Simulation summary

According to PET-MAD-S 1.6+D3(BJ) (machine-learned potential), GeSn3S5Se3 (Pm) ((001)-plane biaxial strain: +1.6%) has a volume of 23.6 Å³ per atom.
According to Stillinger-Weber (force field), Cd2SSe (P3m1) (+0.75% uniaxial strain along [0001]) has a volume of 26.3 Å³ per atom.
At the r2SCAN meta-GGA level, copper indium sulfide (P3m1) shows a volume of 21.3 Å³ per atom. In the lab, CuInS2 (I-42d) shows a volume of 21.04 Å³/atom (diffraction).
According to MACE-MPA-0 (machine-learned potential), cubic double perovskite TaBiBa2O6 has a volume of 16.5 Å³ per atom.
According to MACE-MPA-0 (machine-learned potential), NdCrO3 (Pm-3m) (remark: not the ground state) has a volume of 11.9 Å³ per atom. Experimentally, it has a volume of 11.77 Å³/atom (diffraction).
At the rigid-ion Morse (force field) level, TiZrBa2O6 (P4/mmm) ((110)-plane biaxial strain: -1.6%) shows a volume of 13.5 Å³ per atom.
At the SevenNet-0 (machine-learned potential) level, Ca6SrGe (P4/mmm) shows a volume of 37.1 Å³ per atom.
According to PET-OMat-S (machine-learned potential), Co2SiGe (P4/mmm) (+2% uniaxial strain along [110]) has a volume of 11.7 Å³ per atom.
At the DFT (PBE) level, Sn2CdMgO6 (R3) (at p = 8 GPa) shows a volume of 11.9 Å³ per atom.
According to PET-OMat-S (machine-learned potential), SnTi2 (P6_3/mmc) ((0001)-plane biaxial strain: -0.5%) has a volume of 18.3 Å³ per atom. As measured, unstrained SnTi2 (P63/mmc) has a volume of 17.81 Å³/atom (diffraction).
According to PET-OMat-S (machine-learned potential), Sn4SiGe3 (P3m1) has a volume of 29.4 Å³ per atom.
At the PET-OMat-S (machine-learned potential) level, AlIn3P3As (P3m1) (uniaxially strained by +1.5% along [0001]) shows a volume of 25.9 Å³ per atom.
At the MACE-MPA-0 (machine-learned potential) level, magnesium silicon arsenide (R-3m) ((0001)-plane biaxial strain: +2%) shows a volume of 19.2 Å³ per atom.
At the PET-OMat-S (machine-learned potential) level, SnRu2PbO6 (P4/mmm) shows a volume of 12.6 Å³ per atom.
According to PET-MAD-S 1.6 (machine-learned potential), Zr3GeO8 (I-42m) (uniaxially strained by +1% along [110]) has a volume of 11.0 Å³ per atom. In experiments on unstrained Zr3GeO8 (I-42m), the volume is 10.91 Å³/atom (diffraction).
According to DFT (PBEsol), In5Sb4As (R3m) (uniaxially strained by -1.5% along [0001]) has a volume of 33.1 Å³ per atom.
At the MACE-MPA-0 (machine-learned potential) level, niobium shows a volume of 18.2 Å³ per atom. Measurements on it find a volume of 18.56 Å³/atom (diffraction).
According to MACE-MPA-0 (machine-learned potential), lithium bismuthate (R-3c) ((0001)-plane biaxial strain: +2%) has a volume of 12.8 Å³ per atom.
According to r2SCAN meta-GGA, InYN2 (P4/mmm) has a volume of 13.8 Å³ per atom.
At the MACE-MPA-0 (machine-learned potential) level, AlGa2N3 (Cc) shows a volume of 11.3 Å³ per atom.
According to DFT (PBEsol), In3GaAs3Bi (Amm2) has a volume of 29.1 Å³ per atom.
At the DFT (PBE) level, Zn2Li (P6_3/mmc) shows a volume of 16.0 Å³ per atom.
At the PET-OMat-S (machine-learned potential) level, GeSi2 (Cm) (uniaxially strained by +1.6% along [010]) shows a volume of 23.4 Å³ per atom.
According to PET-MAD-S 1.6 (machine-learned potential), Ga5AlAs6 (P31m) has a volume of 22.9 Å³ per atom.